First-principles data

Crystal & Space group & Case & measured & Theory & Remark & Result \\
\hline
La$_2$Ni$_4$AsPN$_2$ & No. 38 & - & - & SevenNet-l3i5 (machine-learned potential) & - & volume per atom 14.2 A^3/atom \\
orthorhombic lanthanum indate & - & -2.25% [100] uniaxial strain, lateral dimensions fixed & - & DFT-r2SCAN & - & average nearest-neighbour interatomic distance 2.193 Å; shortest O–X distance (X in the first shell) 2.142 Å; longest O bond length in the first coordination shell 2.487 Å \\
Cd$_2$MgCaSe$_4$ & No. 10 & - & - & DFT-r2SCAN & doubtful & ε$_s$ 27.6 \\
Co4Ni4AsP3 & I4mm & at 5 GPa & - & DFT-PBEsol & - & lowest Γ-point phonon frequency excluding acoustic modes (imaginary reported as negative) 62.65 cm^-1 \\
MoSi2-type Ti2Pd & I4/mmm & -4.5% biaxial strain in the (100) plane & - & DFT (LDA) & - & lowest Γ-point phonon frequency excluding acoustic modes (imaginary reported as negative) 172.8 cm^-1 \\
delafossite copper gallium oxide & - & (10$\bar{1}$0) biaxial strain, ε = +0.5% & - & DFT (LDA) & - & elastic strain energy 0.722 meV/atom; avg. in-plane stress (+ = tension) 2.169 GPa \\
LaIrSb & No. 109 & - & - & DFT-r2SCAN & - & D$_{calc}$ 9.942 g/cc; average nearest-neighbour interatomic distance 2.808 Å; lattice parameter a 4.287 Å; c 16.47 Å; ⟨d⟩ from the Ir site to its 3 NNs 2.617 Å \\
Sc$_3$WO & No. 221 & in the Sc$_3$NbO lattice & - & SCAN+rVV10 & - & electronic DOS in a window of about ±0.2 eV centered on the Fermi energy 0.590 states/eV per atom \\
Ti2TaW5 & C2/m & - & - & EAM (force field) & - & lowest Γ-point phonon frequency excluding acoustic modes (imaginary reported as negative) 98.37 cm^-1 \\
Sr$_2$SnO$_2$SeS & No. 8 & (100) biaxial strain, ε = +1% & - & DFT-r2SCAN & - & elastic strain energy 1.473 meV/atom; avg. in-plane stress (+ = tension) 1.117 GPa \\
HfGe2 & Cmcm & +2% uniaxial strain along [001] & - & DFT-PBEsol & - & electronic DOS in a window of about ±0.2 eV centered on the Fermi energy 0.268 states/eV per atom; elastic strain energy 3.476 meV/atom; uniaxial normal stress (compression negative) 3.294 GPa \\
wurtzite-stannite MgCu$_2$SiS$_4$ & - & (010) biaxial strain, ε = -3.6% & unstrained MgCu2SiS4 (Pmn21): volume = 18.83 Å³/atom (293 K, diffraction) & SCAN+rVV10 & - & volume per atom 17.7 A^3/atom \\
Ga$_3$AlAs$_3$P & No. 160 & - & - & DFT-PBEsol & - & E$_{form}$ -0.36 eV/atom \\
MoPt$_2$Zn & No. 123 & - & - & DFT-HSE06 & - & calculated bandgap 0.00 eV \\
KSeAsS & No. 9 & - & - & AM05 & - & m$_e$* 0.83 m0 \\
YZrSb & No. 129 & - & - & DFT-r2SCAN & - & lattice parameter a 4.312 Å; c 8.238 Å; D$_{calc}$ 6.547 g/cc; average nearest-neighbour interatomic distance 3.081 Å; Sb–neighbour distance averaged over the 9 closest atoms 3.105 Å \\
Hf$_2$MoPd & No. 123 & - & - & DFT-PBEsol & - & volume per atom 17.6 A^3/atom \\
Rh7Ga & Fm-3m & +2.4% uniaxial strain along [001], other dimensions held & - & GFN1-xTB (tight binding) & - & elastic strain energy 6.683 meV/atom; uniaxial normal stress (compression negative) 5.411 GPa \\
KNaZn$_2$As$_2$ & No. 164 & - & - & SOGGA & - & reciprocal of the direction-averaged inverse hole effective mass 0.095 m0; Hill shear modulus 26.40 GPa; aggregate Young's modulus Y (VRH) 64.27 GPa; C$_{11}$ 123.7 GPa; C$_{12}$ 39.01 GPa \\
RuPb & No. 221 & in the RuSn lattice & - & PET-OMat-S (machine-learned potential) & without LO-TO splitting & ω$_{max}$(Γ) 170 cm^-1 \\
brookite titanium dioxide & - & -1.6% [001] uniaxial strain & unstrained TiO2 (brookite, Pbca): band gap = 3.2 eV (direct) & M05-2X & - & calculated minimum direct band gap 7.365 eV \\
AuBiO$_2$ & No. 12 & - & - & DFT-PBEsol & - & Hill shear modulus 17.32 GPa; aggregate Young's modulus Y (VRH) 47.84 GPa; VRH Poisson's ratio 0.381; polycrystalline P-wave velocity 2.964 km/s; polycrystalline shear wave velocity 1.299 km/s; Debye characteristic temperature from elastic data 167.5 K \\
Sb$_2$AsSe & No. 12 & - & - & BEEF-vdW & doubtful: the cells may differ in a second way, such as a distortion that only some of them made, so their differences needn't come from the stated change & electronic DOS in a window of about ±0.4 eV centered on the Fermi energy 0.491 states/eV per atom \\
NbHf2SiC4 & P3m1 & on the lattice of NbTi2SiC4 & - & optB88-vdW & - & electronic DOS in a window of about ±0.2 eV centered on the Fermi energy 0.360 states/eV per atom \\
InAl3N2P2 & P3m1 & - & - & DFT-HSE06 & - & calculated bandgap 0.00 eV \\
Ba$_2$SrSc & No. 99 & - & - & r2SCAN+SOC & - & volume per atom 49.7 A^3/atom \\
W2N & P63/mmc & - & - & PET-MAD-S 1.6 (machine-learned potential) & - & lowest Γ-point phonon frequency excluding acoustic modes (imaginary reported as negative) 88.82 cm^-1 \\
HgCd$_2$Sn$_2$Te$_5$ & No. 44 & - & - & DFT-r2SCAN & doubtful & electronic DOS in a window of about ±0.2 eV centered on the Fermi energy 0.246 states/eV per atom \\
ZrTi$_2$Ru & No. 99 & - & - & DFT-r2SCAN & - & (ρλ)_ab 8.092 10⁻¹⁶ Ω m²; ρλ along the c-axis 14.99 10⁻¹⁶ Ω m² \\
MgTiAu2 & P63/mmc & on the lattice of MgScAu2 & - & DFT-PBEsol & doubtful & phonon resistivity ρ$_{ph}$ perpendicular to c at T = 300 K 123.4 micro-ohm cm; e-ph resistivity at 300 K (I ∥ c) 129.2 micro-ohm cm; λ$_{ep}$ 0.415; electron MFP at 300 K 3.615 nm \\
ZnAu$_2$Al & No. 123 & - & - & optB86b-vdW & - & electronic DOS in a window of about ±0.2 eV centered on the Fermi energy 0.236 states/eV per atom; mean carrier speed at the Fermi energy 12.51 10⁵ m/s \\
KLiPdCl$_6$ & No. 149 & - & - & AM05 & - & reciprocal of the direction-averaged inverse hole effective mass 4.421 m0 \\